Simulation summary

Formula  Symmetry  System  Method  Calculated E_gap [eV]  experiment
2H-WSe2  P63/mmc  +3% biaxial strain in the (0001) plane  LDA  0.77  unstrained WSe2 (P63/mmc): band gap = 1.25 eV (an indirect gap, at an unstated temperature)